DFT results

ordered Al0.5Ga0.5As (space group P-4m2), (001)-plane biaxial strain: -0.8%
functional: GGA-PBEsol
remark: without LO-TO splitting
maximum zone-center phonon frequency (no LO-TO splitting): 390 1/cm

ordered ZnS0.5Se0.5 (space group P-4m2), -2.4% biaxial (001) strain at constant perpendicular cell length
functional: GGA-PBEsol
remark: without LO-TO splitting
maximum zone-center phonon frequency (no LO-TO splitting): 310 1/cm

FeGa (space group Pm-3m)
functional: r²SCAN
remark: doubtful; without LO-TO splitting
maximum zone-center phonon frequency (no LO-TO splitting): 243 1/cm

ordered ZnS0.8Te0.2 (space group I-4m2)
functional: Stillinger-Weber (force field)
remark: without LO-TO splitting
maximum zone-center phonon frequency (no LO-TO splitting): 457 1/cm

SrGe2O5 (space group P-1)
functional: rigid-ion Morse (force field)
remark: doubtful; without LO-TO splitting
maximum zone-center phonon frequency (no LO-TO splitting): 895 1/cm

Au2S (space group Pn-3m)
functional: AM05
remark: without LO-TO splitting
maximum zone-center phonon frequency (no LO-TO splitting): 403 1/cm

WMoSe4 (space group Pmmn), +0.5% uniaxial strain along [010]
functional: PBE+D3(BJ)
remark: without LO-TO splitting
maximum zone-center phonon frequency (no LO-TO splitting): 339 1/cm

TiCo (space group Pm-3m), -3% biaxial strain in the (001) plane
functional: GGA-PBEsol
remark: not the ground state; without LO-TO splitting
maximum zone-center phonon frequency (no LO-TO splitting): 238 1/cm

NaScHf2O6 (space group I-42m)
functional: MACE-MPA-0+D3(BJ) (machine-learned potential)
remark: without LO-TO splitting
maximum zone-center phonon frequency (no LO-TO splitting): 832 1/cm

ordered Cd0.75Zn0.25Se (space group Pm)
functional: Stillinger-Weber (force field)
remark: without LO-TO splitting
maximum zone-center phonon frequency (no LO-TO splitting): 304 1/cm

B1 FLi
functional: PBE+D3(BJ)
remark: doubtful; without LO-TO splitting
maximum zone-center phonon frequency (no LO-TO splitting): 288 1/cm
measured: highest zone-centre phonon 305.2 cm⁻¹

Mn2Ni3Rh3 (space group P-4m2)
functional: MACE-MPA-0 (machine-learned potential)
remark: without LO-TO splitting
maximum zone-center phonon frequency (no LO-TO splitting): 232 1/cm

Si4Ta2TiV (space group P2/m)
functional: PET-OMat-S (machine-learned potential)
remark: without LO-TO splitting
maximum zone-center phonon frequency (no LO-TO splitting): 397 1/cm

zincblende GaN, (001)-plane biaxial strain: +3%
functional: GGA-PBEsol
remark: without LO-TO splitting
maximum zone-center phonon frequency (no LO-TO splitting): 520 1/cm
measured: unstrained GaN (F-43m): highest zone-centre phonon 552 cm⁻¹

MoPt2Ta (space group Pmm2)
functional: EAM (force field)
remark: without LO-TO splitting
maximum zone-center phonon frequency (no LO-TO splitting): 177 1/cm

CoNiCuAl (space group P4mm)
functional: EAM (force field)
remark: doubtful: it relaxed to a cell whose proportions differ from the given one's by over 8%; without LO-TO splitting
maximum zone-center phonon frequency (no LO-TO splitting): 289 1/cm

ε-Fe, (0001)-plane biaxial strain: +1.5%
functional: MEAM (force field)
remark: without LO-TO splitting
maximum zone-center phonon frequency (no LO-TO splitting): 258 1/cm

CdCl2 (space group R-3m), strained +4.5% in shear between [0001] and [1-100]
functional: PBE+D3(BJ)
remark: without LO-TO splitting
maximum zone-center phonon frequency (no LO-TO splitting): 225 1/cm

KLaHf2O6 (space group Amm2)
functional: MACE-MPA-0 (machine-learned potential)
remark: without LO-TO splitting
maximum zone-center phonon frequency (no LO-TO splitting): 763 1/cm

Ge2MgO5Zr (space group P3m1), (0001)-plane biaxial strain: +1.5%
functional: rVV10
remark: without LO-TO splitting
maximum zone-center phonon frequency (no LO-TO splitting): 627 1/cm

O6Pb2RuTi (space group I4/m)
functional: SevenNet-0 (machine-learned potential)
remark: without LO-TO splitting
maximum zone-center phonon frequency (no LO-TO splitting): 698 1/cm

HfSSe (space group P3m1)
functional: PBE+D3(BJ)
remark: without LO-TO splitting
maximum zone-center phonon frequency (no LO-TO splitting): 304 1/cm

ordered HfTa0.5Nb0.5N2 (space group Pmm2)
functional: SevenNet-0 (machine-learned potential)
remark: without LO-TO splitting
maximum zone-center phonon frequency (no LO-TO splitting): 609 1/cm

ordered GaP0.25As0.25Sb0.5 (space group Cm)
functional: MACE-MPA-0 (machine-learned potential)
remark: without LO-TO splitting
maximum zone-center phonon frequency (no LO-TO splitting): 329 1/cm

GdYN2 (space group P-6m2)
functional: PET-OMat-S (machine-learned potential)
remark: without LO-TO splitting
maximum zone-center phonon frequency (no LO-TO splitting): 405 1/cm

BInN2 (space group Amm2)
functional: rev-vdW-DF2
remark: without LO-TO splitting
maximum zone-center phonon frequency (no LO-TO splitting): 1312 1/cm

As5Ga5InSb (space group P3m1)
functional: PET-OMAD-S (machine-learned potential)
remark: without LO-TO splitting
maximum zone-center phonon frequency (no LO-TO splitting): 259 1/cm

hexagonal B2Ta, (0001)-plane biaxial strain: +0.75%
functional: LDA
remark: without LO-TO splitting
maximum zone-center phonon frequency (no LO-TO splitting): 809 1/cm

ordered Hf0.5Ti0.5O2 (space group I-4m2), (001)-plane biaxial strain: +1.6%
functional: LDA
remark: without LO-TO splitting
maximum zone-center phonon frequency (no LO-TO splitting): 664 1/cm

ordered Sn0.25Si0.75O2 (space group C2)
functional: SevenNet-0 (machine-learned potential)
remark: without LO-TO splitting
maximum zone-center phonon frequency (no LO-TO splitting): 1144 1/cm

pyrochlore Lu2Hf2O7 (space group Fd-3m)
functional: GGA-PBEsol
remark: without LO-TO splitting
maximum zone-center phonon frequency (no LO-TO splitting): 810 1/cm

CdCu3O8Sn2 (space group Imm2)
functional: MACE-MPA-0 (machine-learned potential)
remark: without LO-TO splitting
maximum zone-center phonon frequency (no LO-TO splitting): 623 1/cm